(ClF2)(BF4) (P21/c): theory against experiment

### Volume
| source | value | notes |
|---|---|---|
| r2SCAN+rVV10 | 12.89 Å³/atom | calculated |
| measured | 13.72 Å³/atom | diffraction |